Calculated properties

crystal, symmetry, system, theory, result, measured
β′-ZnAg, Pm-3m, -, revPBE+D3(BJ), atomic volume 14.9 Å^3/atom, volume = 15.72 Å³/atom (diffraction)
tin germanide (SnGe), C2/m, +1.5% biaxial strain in the (010) plane, PBEsol, electronic DOS in a window of about ±0.2 eV centered on the Fermi energy 0.458 states/eV per atom; strain energy 4.641 meV atom⁻¹; ⟨σ∥⟩ (tension positive) 2.012 GPa, -
CuPt-ordered Ga2AsSb, -, -3% uniaxial strain along [0001], PBEsol, strain energy 8.074 meV atom⁻¹; uniaxial stress (tension positive) -3.238 GPa, -
V2TaCN2, Amm2, -, PBEsol, electronic DOS in a window of about ±0.2 eV centered on the Fermi energy 0.606 states/eV per atom, -
Zn2HgPSb, P4mm, -, PET-OMat-S (machine-learned potential), atomic volume 25.5 Å^3/atom, -
Pt3Al4 intermetallic, C2/m, -, PBE, electronic DOS in a window of about ±0.2 eV centered on the Fermi energy 0.387 states/eV per atom, -
hafnium molybdenum nitride (HfMo2N3), P-3m1, -, PBE, a 2.925 angstrom; unit-cell edge length c 17.29 angstrom; calculated density 10.69 g/cm3; mean distance to the closest neighbouring atom 2.206 angstrom, -
delta-TiN, -, -0.75% biaxial strain in the (110) plane, GFN1-xTB (tight binding), lowest ω_opt(Γ) (< 0 if imaginary) 283.6 cm^-1, -
NiCO3, R-3c, -, PBE+U, formation energy -1.67 eV/atom, "formation enthalpy = -696.2 kJ/mol (hexagonal, 298 K)"
WMoO6, -, sheet, GLLB-SC, electron effective mass m* 0.59 m₀, -
indium gallium aluminum nitride (In2Ga3Al3N8), Cm, -, HSE06@PBE, computed energy band gap 2.41 eV, -
Al2Cu intermetallic, I4/mmm, at 6 GPa, PBEsol, volume change -4.985 %, -